Calculations on Sc2PdCu (P4/mmm) with HSE06 yield a density of states within about 0.2 eV of the Fermi level of 0.517 states/eV per atom and a mean Fermi velocity of 6.887 10⁵ m/s.

With HSE06+D3(BJ), we obtain for C16H11ClO (P1) (+0.75% axial strain in the [010] direction) a calculated smallest direct gap of 3.069 eV and a hole mass (harmonic mean over directions) of 2.718 m_e.

Calculations on L10 CoPt (P4/mmm) with PBEsol yield a volume of 12.9 Å³ per atom. Measurements on it find a volume of 13.34 Å³/atom (diffraction).

With PBEsol, we obtain for Cr2Cu5Ni (I4/mmm) a volume of 11.9 Å³ per atom.

With PET-OMat-S (machine-learned potential), we obtain for Sc3RhCo2 (I4/mmm) (I4/mmm ordering, 56% unlike pairs) a volume of 15.8 Å³ per atom.

Calculations on IrCoSi (P4/nmm) with vdW-DF-C09 yield a calculated band gap of 0.00 eV.

Calculations on ScPt2Ga (Cmcm) with LDA (remark: doubtful: it includes the strain energy of another functional's geometry) yield a formation energy of -1.04 eV per atom.

With HSE06, we obtain for tetragonal pentaerythritol (C5H12O4) (remark: doubtful: it includes the strain energy of another functional's geometry) a formation energy of -0.52 eV per atom. In the lab, it shows a formation enthalpy of -920.5 kJ/mol, or -0.4543 eV/atom (combustion calorimetry).

With TASK, we obtain for NaErTe2 (R-3m) a density of states within about 0.2 eV of the Fermi level of 1.218 states/eV per atom, a mean Fermi velocity of 0.806 10⁵ m/s, a spin polarisation near the Fermi level of -84.91 % and a largest spin moment on one atom of 2.670 μB.

With PBEsol, we obtain for thortveitite-type In2Ge2O7 (C2/m) (+3% [001]/[010] shear strain) a mean electron effective mass of 0.24 electron masses.

Calculations on MgCd2HgTe4 (P3m1) (P3m1 order with 30% unlike pairs) with DSH yield a calculated band gap of 1.19 eV.

With r2SCAN+rVV10, we obtain for MgSb4Te7 (P-3m1) a formation energy of -0.27 eV per atom.